Computed values

[rev-vdW-DF2+SOC] BaSrNi2O6 in Fm-3m: largest spin moment on one atom = 0.418 μB, largest orbital moment on one atom, in size = 0.062 μB
[OFR2] NiMgO₂ in I4₁/amd (remark: not the ground state): largest spin moment on one atom = 1.616 μB
[LDA+U] VHfSi₂O₇ in C2, pressurized to 3 GPa: largest spin moment on one atom = 2.708 μB
[DFT (r2SCAN)] AlCoMn₂ in F4̄3m, +3% biaxial strain parallel to (110) (remark: doubtful: the run may have ended in a false, metastable or unconverged electronic or spin state): largest spin moment on one atom = 3.692 μB
[mBJ] InVAsF₆ in P3, at the lattice parameters of VInSbF₆: largest spin moment on one atom = 2.771 μB
[mBEEF] NiPdBr₆ in R3̄ (remark: not the ground state): largest spin moment on one atom = 1.425 μB
[EV93] MnLa₂O₄ in I4/mmm: largest spin moment on one atom = 2.798 μB
[hybrid DFT (HSE06)] CrSc₂N₃ in C2/m (remark: doubtful: the cell isn't fully relaxed): largest spin moment on one atom = 2.666 μB
[DFT (LDA)] MnGe2SeTe2 in P3m1 (remark: not the ground state): largest spin moment on one atom = 4.231 μB, shear modulus (Hill average) = 32.23 GPa, Young's modulus (Hill average) = 82.06 GPa, elastic constant C11 = 106.4 GPa, elastic constant C12 = 38.29 GPa, elastic constant C13 = 40.95 GPa
[PBEsol+SOC] SrCo2O3 in Cmmm (remark: doubtful): largest spin moment on one atom = 1.568 μB
[BLYP+U] V₂Rb₂Br₅Cl in Amm2 (remark: not the ground state): largest spin moment on one atom = 2.709 μB
[PBEsol+SOC] CuAcSO₆ in P312: largest spin moment on one atom = 0.827 μB, largest orbital moment on one atom, in size = 0.072 μB
[DFT-PBEsol] alpha-FeBiO₃, (0001) biaxial strain, ε_∥ = -3%, ε_⊥ = 0: largest spin moment on one atom = 3.401 μB, energy relative to the unstrained cell = 26.54 meV/atom, mean in-plane stress, positive in tension = -12.54 GPa; vs experimental value: unstrained FeBiO3 (rhombohedrally distorted perovskite, R3c): ordered moment = 4.11 μB (single crystal, for Fe)
[hybrid DFT (HSE06)] Co₃CdO₄ in R3m (remark: not the ground state): largest spin moment on one atom = 2.596 μB
[TM] FeKO₆Cl in P312: largest spin moment on one atom = 1.623 μB
[hybrid DFT (HSE06)] Fe₂Sr₃O₅ in Immm, pressurized to 4 GPa: largest spin moment on one atom = 3.540 μB; vs experimental value: Fe2Sr3O5 (Immm) at ambient pressure: ordered moment = 2.76 μB (for Fe, 1.4 K, neutron powder diffraction)
[hybrid DFT (HSE06)] RuScCa₂O₆ in Fm3̄m (remark: not the ground state): largest spin moment on one atom = 1.822 μB
[SOGGA] CaMn2O5 in Pmmn: largest spin moment on one atom = 2.496 μB
[hybrid DFT (HSE06)] defect chalcopyrite Ga₂MnS₄, (001) biaxial strain, ε_∥ = +3%, ε_⊥ = 0: largest spin moment on one atom = 4.535 μB, energy relative to the unstrained cell = 10.57 meV/atom, mean in-plane stress, positive in tension = 2.401 GPa
[DFT-PBEsol] V₂CaO₄ in Fd3̄m: largest spin moment on one atom = 1.605 μB; vs experimental value: V2CaO4 (antiferromagnetic low-temperature phase, P21/c): ordered moment = 1.06 μB (for V, neutron powder diffraction)
[SOGGA11] PtErP in F4̄3m: largest spin moment on one atom = 2.709 μB
[RS-DDH] SrMnF6 in R-3m: largest spin moment on one atom = 2.881 μB
[r2SCAN+SOC] SnVO₄ in I4₁md: largest spin moment on one atom = 1.024 μB, largest orbital moment on one atom, in size = 0.019 μB
[r2SCAN+rVV10] anhydrous copper nitroprusside (CuFeC₅N₆O), +1.2% biaxial strain parallel to (001): largest spin moment on one atom = 0.739 μB, energy relative to the unstrained cell = 3.002 meV/atom, mean in-plane stress, positive in tension = 2.008 GPa
[HISS] L12 MnNi3 in Pm-3m, -1% uniaxial strain along [001]: largest spin moment on one atom = 4.060 μB; vs experimental value: unstrained MnNi3 (Pm-3m): ordered moment = 3.2 μB (for Mn, ordered alloy)
[rVV10] AuO₂F₆ in P1̄, pressurized to 1 GPa: largest spin moment on one atom = 0.323 μB
[HISS] CrS₂ in Pa3̄: largest spin moment on one atom = 2.926 μB
[DFT (r2SCAN)] CdMnIn₂F₆ in Fm3̄m (remark: not the ground state): largest spin moment on one atom = 4.388 μB
[hybrid DFT (HSE06)] TaCrBa₂SO₅ in I4mm (remark: not the ground state): largest spin moment on one atom = 2.674 μB
[DFT-PBEsol] LaFeF6 in Fm-3m, +1.6% biaxial strain in the (110) plane: largest spin moment on one atom = 4.063 μB, energy relative to the unstrained cell = 3.501 meV/atom, mean in-plane stress, positive in tension = 1.789 GPa
[rVV10] CuSeO₃ in P1̄, pressurized to 4 GPa (remark: not the ground state): largest spin moment on one atom = 0.601 μB; vs experimental value: CuSeO3 (monoclinic, P21/c) at ambient pressure: ordered moment = 0.46 μB (for Cu, 1.5 K, neutron diffraction)
[DFT (r2SCAN)] NiIrBa₂O₆ in Fm3̄m, +2% biaxial strain parallel to (001): largest spin moment on one atom = 1.755 μB